Calculated properties

## PdSi in P2_13
PET-MAD-S 1.6 (machine-learned potential) results
bulk modulus B0: 148 GPa

## Nb2TiHf2N5 in I4mm
PET-OMAD-S (machine-learned potential) results
bulk modulus B0: 274 GPa

## ordered Nb0.75Ta0.25N in Pm-3m
PBE results
bulk modulus B0: 316 GPa

## ordered Mg0.625Cd0.375S in P222
PET-MAD-S 1.6 (machine-learned potential) results
bulk modulus B0: 60 GPa

## In4TeSeS2 in P3m1
PBE+D3(BJ) results
bulk modulus B0: 28 GPa

## Mg2PCl in P-6m2
PBE+D4 results
bulk modulus B0: 48 GPa

## rock salt YTe in Fm-3m
PET-MAD-S 1.6 (machine-learned potential) results
bulk modulus B0: 61 GPa
observed: bulk modulus 67 GPa (powder, high-pressure energy-dispersive XRD)

## Sn2GeSiN4 in Pmc2_1
PET-OMat-S (machine-learned potential) results
bulk modulus B0: 110 GPa

## AlSc3Y2N6 in Cm
MACE-MPA-0+D3(BJ) (machine-learned potential) results
bulk modulus B0: 164 GPa

## HfSiC2 in P6_3mc
PET-MAD-S 1.6 (machine-learned potential) results
bulk modulus B0: 161 GPa

## PbGeO3 in R32
MACE-MPA-0+D3(BJ) (machine-learned potential) results
bulk modulus B0: 134 GPa
observed: PbGeO3 (Pm-3m): bulk modulus 196 GPa (powder, Birch-Murnaghan fit to diamond-anvil-cell P-V data)

## PbTlI3 in Pm-3m, on the lattice of CsPbI3
PBE results
bulk modulus B0: 13 GPa

## Sn2CuCo in P-6m2
PET-OMat-S (machine-learned potential) results
bulk modulus B0: 90 GPa

## Al2In2As3Sb in R3m
SevenNet-0 (machine-learned potential) results
bulk modulus B0: 51 GPa

## fcc Pd
r2SCAN results
bulk modulus B0: 189 GPa
observed: bulk modulus 180.8 GPa (300 K)

## RuAl2 in Fddd
r2SCAN results
bulk modulus B0: 184 GPa